monoclinic SnGeSSe3 [Pm] / rev-vdW-DF2 / volume: 24 Å³/atom
tetragonal FeNi2 [I4/mmm] / PBE / volume: 11 Å³/atom
tetragonal K2Li2HfTiN4 [I-42m] / PBE / volume: 17 Å³/atom
cubic In4As3P [P-43m] / PBEsol / volume: 28 Å³/atom
Sn2PbMg3Se6 [C2/m] / PBE / volume: 25 Å³/atom
monoclinic MoSe2 (molybdenum diselenide) [Cm] / PET-MAD-S 1.6+D3(BJ) (machine-learned potential) / volume: 21 Å³/atom
trigonal Zn2SeTe [P3m1] / Stillinger-Weber (force field) / volume: 26 Å³/atom
cubic CeHf3O8 [Pm-3m] / r2SCAN / volume: 11 Å³/atom
Cd2Zn2SSe3 [Pm] / MACE-MPA-0 (machine-learned potential) / volume: 26 Å³/atom
monoclinic PdNiGeSi [P21/m] / r2SCAN+rVV10 / volume: 14 Å³/atom
orthorhombic Ta2O5 (tantala) [Pbam] / PBEsol / volume: 17 Å³/atom [lab value: Ta2O5 (Pmmm): volume = 12.73 Å³/atom (diffraction)]
monoclinic AlInGa2As4 [Pm] / PET-MAD-S 1.6 (machine-learned potential) / volume: 24 Å³/atom
eta2-AlCu [C2/m] / MACE-MPA-0 (machine-learned potential) / volume: 14 Å³/atom [lab value: volume = 14.03 Å³/atom (diffraction)]
monoclinic Hf3ZrTi2N6 [C2/m] / r2SCAN / volume: 11 Å³/atom
AgW3 [Fm-3m] / EAM (force field) / volume: 17 Å³/atom
molysite (ferric chloride) [R-3] / rVV10 (remark: not the ground state) / volume: 23 Å³/atom [lab value: volume = 23.12 Å³/atom (diffraction)]